Computed values

| Crystal | Symmetry | System | Method | Result | expt. |
|---|---|---|---|---|---|
| Ge5SiN8 | F-43m | +1.5% biaxial strain in the (111) plane, other dimensions held | HSE12s | computed smallest direct gap 3.212 eV | - |
| silver aluminum selenide (AgAlSe2) | P-4m2 | +1.5% biaxial strain in the (001) plane, other dimensions held | RS-DDH | computed smallest direct gap 1.656 eV | unstrained AgAlSe2 (chalcopyrite, I-42d): band gap 2.55 eV |
| Te4Sb3AsBr4 | Cm | on the lattice of Te4Sb3AsI4 | DSH | computed smallest direct gap 1.490 eV | - |
| Ba2ZnTe2F2 | P-4m2 | +2.25% shear strain between [001] and [100] | HSE | computed smallest direct gap 2.398 eV | - |
| 3R beta-CuCNS | - | - | GW (G0W0@HSE06) | computed smallest direct gap 3.919 eV | CuCNS (rhombohedral beta-CuCNS, R3m): smallest direct gap 3.84 eV (film, UV-vis absorption) |
| Ga4Se3S5 | P1 | +1.2% biaxial strain in the (001) plane | HSE | computed smallest direct gap 1.943 eV | - |
| NaRa2O6Br | Fm-3m | - | LDA | computed smallest direct gap 0.885 eV | - |
| Mg4SeTe3 | Cmmm | - | HSE | computed smallest direct gap 1.064 eV | - |
| KI2 | R-3m | - | r²SCAN | computed smallest direct gap 1.838 eV | - |
| RbKPdBr4 | Pmmm | +3.38% shear strain between [001] and [100] | GGA-PBEsol | computed smallest direct gap 1.256 eV | - |
| SrAlGaB2O7 | R3 | -1.5% biaxial strain in the (0001) plane | r²SCAN | computed smallest direct gap 4.994 eV | - |
| Ca2MgN2 | C2/m | - | r²SCAN | computed smallest direct gap 0.631 eV | - |
| HfTiGe2O8 | Cmmm | - | r²SCAN0 | computed smallest direct gap 4.219 eV | - |
| Zr2TiSSe5 | Cm | at 1 GPa | HSE06+D3(BJ) | computed smallest direct gap 0.656 eV | - |
| SrZrP2O8 | C2/m | on the lattice of SrZrAs2O8 | r²SCAN | computed smallest direct gap 4.435 eV | - |
| Al2ZrO5 | Cmcm | -1% biaxial strain in the (001) plane | HSE | computed smallest direct gap 6.660 eV | - |
| Mg2ZnHgS4 | P-42m | - | rSCAN | computed smallest direct gap 2.212 eV | - |
| CsAuICl | Cm | - | evGW@r²SCAN | computed smallest direct gap 7.272 eV | - |
| ScIn2N3 | P-3m1 | -1.5% biaxial strain in the (0001) plane | r²SCAN+rVV10 | computed smallest direct gap 1.699 eV | - |
| Mg2SnSiAs4 | I-4 | on the lattice of Cd2SnSiAs4 | r²SCAN | computed smallest direct gap 1.426 eV | - |
| GaAl2NP2 | P3m1 | - | r²SCANh | computed smallest direct gap 1.023 eV | - |
| In3AlP3As | Pmm2 | on the lattice of Ga3AlP3As | HSE | computed smallest direct gap 1.992 eV | - |
| Sc2SbAsO6 | R3m | -1.6% biaxial strain in the (10-10) plane | HSE | computed smallest direct gap 5.196 eV; E_strained − E_unstrained 3.170 meV atom⁻¹; mean in-plane stress σ∥ (positive = tensile) -2.176 GPa | - |
| InAl3N3P | Pm | - | SCAN | computed smallest direct gap 0.171 eV | - |
| Sc2InN3 | Pmmm | - | PBEsol+SOC | computed smallest direct gap 0.705 eV | - |
| Cd3ZnS3Te | P3m1 | -3% biaxial strain in the (0001) plane | HSE | computed smallest direct gap 0.379 eV | - |
| ZnP2 | I4122 | - | MN15-L | computed smallest direct gap 2.581 eV | ZnP2 (P41212): smallest direct gap 2.46 eV (optical spectra) |
| ZnIn2TiO6 | R3 | -1.5% uniaxial strain along [0001] | SCAN+rVV10 | computed smallest direct gap 3.106 eV | - |
| Ba4SiGeS4Se4 | Pm | - | vdW-DF2 | computed smallest direct gap 1.590 eV | - |
| CsRb2MgBr5 | Immm | +1.5% biaxial strain in the (100) plane | HSE | computed smallest direct gap 4.967 eV | - |
| SiGe | P2_1 | -2% uniaxial strain along [100] | GFN1-xTB (tight binding) | computed smallest direct gap 0.866 eV | - |
| AcRhH6 | R-3m | -3% biaxial strain in the (0001) plane | sX-LDA | computed smallest direct gap 2.758 eV; E_strained − E_unstrained 9.535 meV atom⁻¹; mean in-plane stress σ∥ (positive = tensile) -5.187 GPa | - |